tetragonal WO3 (P4/ncc), (100) surface, 7.9 Å film by GGA-PBEsol => mean nearest-neighbour distance 1.784 Å, height difference between the highest and lowest nuclei in the film 7.993 Å, minimum interatomic distance 1.713 Å
CdI2-type platinum(IV) selenide, at a (0001) biaxial strain of -1.5% by r2SCAN+rVV10 => DOS within ~0.4 eV of EF 0.214 states/eV per atom
Ga6N5P (P3m1, #156), O replacing N (site 3 of 5), 6.67% O doping by r²SCAN => cell parameter a 3.304 Å, unit-cell parameter c 16.30 Å, average nearest-neighbor distance at the 4-coordinate dopant site 2.068 Å, ΔV/V (per-atom volumes) 1.217 %
SrMgHfTiO6 (Pmmm, #47) by GGA-PBEsol => average electron effective mass 0.43 mₑ
PtCuAl2 (001) (P2_1, #4), 14.5 Å thick film by AM05 => DOS within ~0.2 eV of EF 0.288 states/eV per atom
silver(I) perrhenate (AgReO4) (I4_1/a, #88) by GGA-PBEsol => formation energy -1.27 eV per atom; vs measured: formation enthalpy -176 kcal/mol (298 K)
ZrSSe (P3m1), sheet, 1 layer by PBE+D3(BJ) => hole effective mass (harmonic mean over directions) 0.204 mₑ
cuprite (dicopper oxide), neutral vacancy on the O sublattice, 48 atoms/cell by revPBE => theoretical widest gap in the density of states around EF 0.673 eV, theoretical E_gap (HOMO-LUMO) 0.673 eV; vs measured: undoped Cu2O (cuprite, Pn-3m): band gap 2.17 eV
Al3InO6 (R3, #146), neutral interstitial Al, 40-atom cell, chemical potentials of the pure elements by GGA-PBE => energy of formation 4.66 eV
Si7Ge (Cm, #8), neutral Si antisite on the Ge site, silicon-rich, 32 atoms/cell by PET-MAD-S 1.6 (machine-learned potential) => energy of formation 0.13 eV
berndtite (tin(IV) sulfide) (P-3m1, #164), two-dimensional structure, 2L by PBE+D3 => electron affinity (EA) 5.60 eV; vs measured: SnS2 (P-3m1): electron affinity 4.16 eV (single crystal, 300 K, slight surface contamination, possible band bending, XPS and IPES)
Sb4SeTe5, neutral vacancy on the Te sublattice (site 1 of 3) in a sheet, 20 atoms/cell by GGA-PBEsol (remark: doubtful) => IP 4.63 eV
Sn2GeSi3N8 (Pm, #6) by PBE0@PBE => theoretical widest gap in the density of states around EF 3.832 eV, theoretical E_gap (HOMO-LUMO) 3.832 eV
CsRbKCrF6 (F-43m, #216) by GGA-PBEsol => crystallographic density Dx 4.032 g cm⁻³, mean nearest-neighbour distance 2.222 Å, cell parameter a 8.869 Å, mean nearest-neighbour (NN) distance of cesium for a coordination number of 12 3.150 Å, mean nearest-neighbour (NN) distance of rubidium for a coordination number of 12 3.150 Å
niobium mononitride (NbN) (I4_1md, #109), (110) facet, 7.1 Å thick film by r²SCAN => mean nearest-neighbour distance 2.135 Å, height difference between the highest and lowest nuclei in the film 6.043 Å, minimum interatomic distance 2.100 Å
matteuccite (NaH3SO5) by DFT-LDA (remark: doubtful: it includes the strain energy of another functional's geometry) => formation energy -1.65 eV per atom; vs measured: formation enthalpy -1421.7 kJ/mol, or -1.4735 eV/atom (298.15 K)
TiPt3, (111)-oriented film, about 9 Å thick, with palladium in place of the outermost platinum by rVV10 => work function Φ 5.26 eV
GeSi3 (Pm), neutral Si vacancy (site 3 of 9), 24-atom cell, Si-rich by r²SCAN => energy of formation 3.07 eV
Cd10SeSTe8 (Pm, #6) by GGA-PBE (remark: doubtful: it relaxed to a cell whose proportions differ from the given one's by over 8%) => formation energy -0.48 eV per atom
InGaAsSb (R3m), (11-20) surface, 6.4 Å film by DFT-LDA (remark: doubtful) => DOS within ~0.2 eV of EF 0.102 states/eV per atom
rock-salt lead sulphide (001) (Fm-3m, #225), 8.8 Å thick film by GGA-PBEsol => electron affinity (EA) 3.56 eV; vs measured: PbS (Fm-3m): electron affinity 4.6 eV (300 K)
Ba2TiNbO6 (P4/mmm), Sr substituting for Ba, 1 in 6 by GGA-PBE => cell parameter a 4.068 Å, unit-cell parameter c 8.137 Å, average nearest-neighbor distance at the 12-coordinate dopant site 2.854 Å, ΔV/V (per-atom volumes) -0.898 %
copper indium selenide (CuInSe2) (P3m1, #156), (11-20) facet, 6.1 Å thick film by PBE+D3(BJ) => IP 5.02 eV; vs measured: CuInSe2 (I-42d): ionisation energy 5.65 eV (single crystal, (011) face, photoelectron spectroscopy)
Ta2VB6 (R-3m, #166), neutral Ta antisite on the vanadium site, 36-atom cell, chemical potentials of the pure elements by GGA-PBE => energy of formation 0.18 eV